r²SCAN+U run on AgCoF5 (C2/m) finished: atomic volume = 14.2 A^3/atom; vs experimental value: AgCoF5 (C2/c): volume = 13.41 Å³/atom (293 K, diffraction)
r²SCAN run on RuAuCd2H2 (P4/mmm) finished: shear modulus = 42 GPa, modulus of elasticity = 112 GPa
r²SCAN run on Zn2Te3O8 (C2/c) finished: mass density = 5.54 g/cc, E_compound − E_competing phases = -15 meV atom⁻¹, energy of cohesion = 3.78 eV/atom
r²SCAN run on TlAu(CN)2 (R-3m) finished: atomic volume = 23.1 A^3/atom
r²SCAN run on BaCaTc2O6 (P-62c) finished: magnetic moment = 0.00 μB per atom
HSE06 run on NaAl(SO4)2 (sodium aluminum sulfate) (C2/m) finished: magnetic moment = 0.00 μB per atom
r²SCAN run on NaPb2CoO6 (P6_3/mcm) finished: theoretical lowest direct bandgap = 1.40 eV
r²SCAN run on EuCu2Sb2 (P4/nmm) finished: theoretical bandgap energy = 0.00 eV
r²SCAN+U run on V2O(PO4) (I4_1/amd) finished: mass density = 3.92 g/cc, E_compound − E_competing phases = -39 meV atom⁻¹, electronic DOS g(EF) = 0.06 per eV per atom
r²SCAN+U run on CoFe2TiO6 (R3) finished: largest local moment = 3.95 μB, saturation magnetic polarisation Js = 0.80 T, energy by which FM order is favored over the best competing order = -65 meV per magnetic atom
r²SCAN run on Ra2LaBiO6 (I4/m) finished: atomic volume = 17.6 A^3/atom
r²SCAN run on Cs3TlF6 (P2_1/c) finished: atomic volume = 23.6 A^3/atom; vs experimental value: Cs3TlF6 (I4/mmm): volume = 22.22 Å³/atom (diffraction)
r²SCAN run on TiNi6B3 (P63mc) finished: E_form = -0.34 eV/atom
r²SCAN+U run on NiMn2Cl6 (Pnnm) finished: magnetic moment = 0.00 μB per atom
r²SCAN run on Eu2PBr (R-3m) finished: atomic volume = 29.1 A^3/atom; vs experimental value: volume = 30.39 Å³/atom (diffraction)
r²SCAN run on Mg2PdP (F-43m) finished: mass density = 4.68 g/cc, energy of cohesion = 2.93 eV/atom, electronic DOS g(EF) = 0.63 per eV per atom